| Formula | Space group | System | Method | Result | measured |
|---|---|---|---|---|---|
| tetragonal ordered Hg0.25Zn0.75S | P-4m2 | - | GGA-PBEsol | unit-cell edge length a 3.860 Å; c-axis length 11.09 Å; mass density 5.276 g/cm^3; mean nearest-neighbour distance 2.352 Å | - |
| rhombohedral ScZn3InO6 | R3m | - | r²SCAN | unit-cell edge length a 3.357 Å; c-axis length 41.91 Å; mass density 5.505 g/cm^3; mean nearest-neighbour distance 1.989 Å; shortest O–X distance (X in the first shell) 1.938 Å; maximum first-shell bond length around oxygen 2.200 Å | - |
| Al2SbAs | P4/mmm | - | r²SCAN | unit-cell edge length a 3.914 Å; c-axis length 5.487 Å; mass density 4.952 g/cm^3; mean nearest-neighbour distance 2.744 Å; shortest Al–X distance (X in the first shell) 2.744 Å; maximum first-shell bond length around aluminum 2.767 Å | - |
| Ca4NAsTe | Cmcm | - | r²SCAN | unit-cell edge length a 6.662 Å; b lattice parameter 15.52 Å; c-axis length 6.669 Å; mass density 3.629 g/cm^3; mean nearest-neighbour distance 2.600 Å | - |
| rhombohedral KAl2BiO6 | R3 | at p = 8 GPa | r²SCAN | unit-cell edge length a 5.208 Å; c-axis length 13.39 Å; mass density 6.302 g/cm^3; mean nearest-neighbour distance 1.946 Å; mean bond length between the Al site and its 6 nearest neighbours 1.923 Å | - |
| Cs2SiF6 | Fm-3m | - | HSE | unit-cell edge length a 8.991 Å; mass density 3.727 g/cm^3; mean nearest-neighbour distance 2.040 Å | a = 8.89 Å |
| trigonal ordered Rb0.5K2.5P | P3m1 | -0.75% biaxial strain parallel to (0001) | HSE | unit-cell edge length a 5.673 Å; c-axis length 10.25 Å; mass density 1.994 g/cm^3; mean nearest-neighbour distance 3.333 Å; shortest K–X distance (X in the first shell) 3.275 Å; maximum first-shell bond length around potassium 3.728 Å | - |
| InAl2N3 | P3m1 | at 4.5 GPa | r²SCAN | unit-cell edge length a 3.199 Å; c-axis length 7.970 Å; mass density 4.955 g/cm^3; mean nearest-neighbour distance 1.904 Å; shortest Al–X distance (X in the first shell) 1.839 Å; maximum first-shell bond length around aluminum 1.941 Å | - |
| hexagonal Zr2S | P63/mmc | under uniaxial strain of -1.5% in the [0001] direction | r²SCAN | unit-cell edge length a 3.462 Å; c-axis length 11.74 Å; mass density 5.844 g/cm^3; mean nearest-neighbour distance 2.641 Å; shortest Zr–X distance (X in the first shell) 2.641 Å; maximum first-shell bond length around zirconium 2.641 Å | - |
| InGa2AlAs4 | I-42m | - | r²SCAN | unit-cell edge length a 5.776 Å; c-axis length 11.56 Å; mass density 5.002 g/cm^3; mean nearest-neighbour distance 2.478 Å | - |
| stannite-type Cu2HgGeS4 | - | under uniaxial strain of -1.5% in the [110] direction | r²SCAN | unit-cell edge length a 5.465 Å; c-axis length 10.60 Å; mass density 5.545 g/cm^3; mean nearest-neighbour distance 2.301 Å; shortest Cu–X distance (X in the first shell) 2.293 Å; maximum first-shell bond length around copper 2.295 Å | unstrained Cu2HgGeS4 (low-temperature tetragonal, I-42m): density = 5.5339 g/cm³ (calculated from X-ray cell); unstrained Cu2HgGeS4 (I-42m): a = 5.49 Å |
| orthorhombic Mo2CoB2 | Immm | -0.5% biaxial strain parallel to (001) | r²SCAN | unit-cell edge length a 3.139 Å; b lattice parameter 4.515 Å; c-axis length 7.101 Å; mass density 8.990 g/cm^3; mean nearest-neighbour distance 2.080 Å; shortest B–X distance (X in the first shell) 1.857 Å | Mo2CoB2 (Immm): a = 3.166, b = 4.568, c = 7.091 Å (powder XRD, on the paper's own axes) |
| rhombohedral ordered Mg0.2Cd0.8S0.4Se0.6 | R3m | under uniaxial strain of -1.5% in the [0001] direction | r²SCAN | unit-cell edge length a 4.251 Å; c-axis length 51.23 Å; mass density 4.815 g/cm^3; mean nearest-neighbour distance 2.567 Å; shortest Mg–X distance (X in the first shell) 2.531 Å; maximum first-shell bond length around magnesium 2.560 Å | - |
| tetragonal Ba2IrZnN | P4/mmm | under uniaxial strain of +1% in the [110] direction | r²SCAN | unit-cell edge length a 5.816 Å; c-axis length 3.768 Å; mass density 7.119 g/cm^3; mean nearest-neighbour distance 2.610 Å; shortest Ba–X distance (X in the first shell) 2.908 Å; maximum first-shell bond length around barium 2.908 Å | - |
| 4H-silver | - | under uniaxial strain of -2.4% in the [11-20] direction | r²SCAN | unit-cell edge length a 2.917 Å; c-axis length 9.498 Å; mass density 10.43 g/cm^3; mean nearest-neighbour distance 2.840 Å; shortest Ag–X distance (X in the first shell) 2.840 Å; maximum first-shell bond length around silver 2.917 Å | unstrained Ag (Fm-3m): density = 10.4 g/cm³ (isotropic); unstrained Ag (P63/mmc): a = 2.886, c = 10 Å (diffraction) |
| LuInV2O8 | I-4m2 | - | HSE | unit-cell edge length a 6.929 Å; c-axis length 6.240 Å; mass density 5.761 g/cm^3; mean nearest-neighbour distance 1.781 Å | - |
| tetragonal BaAu2InSn | I-4m2 | - | r²SCAN | unit-cell edge length a 4.701 Å; c-axis length 11.90 Å; mass density 9.657 g/cm^3; mean nearest-neighbour distance 2.976 Å | - |
| tetragonal Ru2Al3 | I4/mmm | -4.5% biaxial strain parallel to (110) | r²SCAN | unit-cell edge length a 3.052 Å; c-axis length 13.62 Å; mass density 7.427 g/cm^3; mean nearest-neighbour distance 2.437 Å; shortest Ru–X distance (X in the first shell) 2.412 Å; maximum first-shell bond length around ruthenium 3.052 Å | - |
| B19 MoPt | - | -2.4% biaxial strain parallel to (010) | r²SCAN | unit-cell edge length a 4.368 Å; b lattice parameter 2.782 Å; c-axis length 4.835 Å; mass density 16.45 g/cm^3; mean nearest-neighbour distance 2.704 Å; shortest Pt–X distance (X in the first shell) 2.711 Å | MoPt (Pmma): a = 4.475, b = 2.729, c = 4.914 Å (on the paper's own axes); unstrained MoPt (phase not stated): density = 15.7 g/cm³ (approximate) |
| SrCu | R-3m | -3% uniaxial strain along [0001] | r²SCAN | unit-cell edge length a 4.308 Å; c-axis length 22.76 Å; mass density 4.116 g/cm^3; mean nearest-neighbour distance 2.829 Å; shortest Sr–X distance (X in the first shell) 3.170 Å; maximum first-shell bond length around strontium 3.178 Å | - |
| InGa2N2As | Cm | - | r²SCAN | unit-cell edge length a 6.207 Å; b lattice parameter 10.56 Å; c-axis length 3.561 Å; mass density 6.206 g/cm^3; mean nearest-neighbour distance 2.070 Å; average distance between In and its 2 nearest neighbours 2.193 Å | - |
| trigonal Ge2Si | P-3m1 | -0.75% biaxial strain parallel to (0001) | r²SCAN | unit-cell edge length a 3.923 Å; c-axis length 9.702 Å; mass density 4.451 g/cm^3; mean nearest-neighbour distance 2.403 Å; shortest Ge–X distance (X in the first shell) 2.403 Å; maximum first-shell bond length around germanium 2.445 Å | - |
| BaPtInSn2 | Imm2 | -1.6% biaxial strain in the (001) plane | r²SCAN | unit-cell edge length a 4.732 Å; b lattice parameter 4.875 Å; c-axis length 11.56 Å; mass density 8.527 g/cm^3; mean nearest-neighbour distance 2.838 Å; shortest In–X distance (X in the first shell) 2.710 Å | - |
| orthorhombic Ta3Mn3Ir3Al2Tl | Imm2 | -1.5% biaxial strain parallel to (001) | r²SCAN | unit-cell edge length a 4.286 Å; b lattice parameter 12.86 Å; c-axis length 6.277 Å; mass density 14.81 g/cm^3; mean nearest-neighbour distance 2.596 Å; shortest Al–X distance (X in the first shell) 2.598 Å | - |
| rhombohedral ordered SnGe1.5Si0.5N4 | R3m | under uniaxial strain of -1.5% in the [0001] direction | r²SCAN | unit-cell edge length a 5.963 Å; c-axis length 14.52 Å; mass density 6.637 g/cm^3; mean nearest-neighbour distance 1.928 Å; shortest Sn–X distance (X in the first shell) 2.003 Å; maximum first-shell bond length around tin 2.134 Å | - |
| fluorite-type lutetium dihydride | - | - | r²SCAN | unit-cell edge length a 4.993 Å; mass density 9.445 g/cm^3; mean nearest-neighbour distance 2.162 Å; shortest Lu–X distance (X in the first shell) 2.162 Å; maximum first-shell bond length around lutetium 2.162 Å | a = 5.033 Å (cubic fluorite-type, powder), density = 9.22 g/cm³ (fluorite) |
| tetragonal ordered Mg0.2Hg0.8S0.2Te0.8 | I-4m2 | +0.75% biaxial strain parallel to (001) | r²SCAN | unit-cell edge length a 4.602 Å; c-axis length 31.38 Å; mass density 6.840 g/cm^3; mean nearest-neighbour distance 2.762 Å; shortest Te–X distance (X in the first shell) 2.794 Å; maximum first-shell bond length around tellurium 2.847 Å | - |
| rhombohedral PtN2O2 | R-3m | at p = 3 GPa | r²SCAN+rVV10 | unit-cell edge length a 3.118 Å; c-axis length 22.02 Å; mass density 6.853 g/cm^3; mean nearest-neighbour distance 1.651 Å | - |
| TiV2Mo | Fm-3m | - | r²SCAN | unit-cell edge length a 6.159 Å; mass density 6.984 g/cm^3; mean nearest-neighbour distance 2.667 Å | - |
| MgHfAg4 | Cmmm | at 1.5 GPa | r²SCAN | unit-cell edge length a 4.880 Å; b lattice parameter 8.880 Å; c-axis length 4.906 Å; mass density 9.909 g/cm^3; mean nearest-neighbour distance 2.852 Å; shortest Hf–X distance (X in the first shell) 2.853 Å | - |
| LiBr | P42/mnm | - | GGA-PBEsol | unit-cell edge length a 6.973 Å; c-axis length 4.200 Å; mass density 2.825 g/cm^3; mean nearest-neighbour distance 2.499 Å | LiBr (rock salt, Fm-3m): density = 3.47 g/cm³ (295 K, X-ray density) |
| tetragonal Ir2ZnAl | P4/mmm | - | r²SCAN | unit-cell edge length a 2.991 Å; c-axis length 6.010 Å; mass density 14.73 g/cm^3; mean nearest-neighbour distance 2.586 Å | - |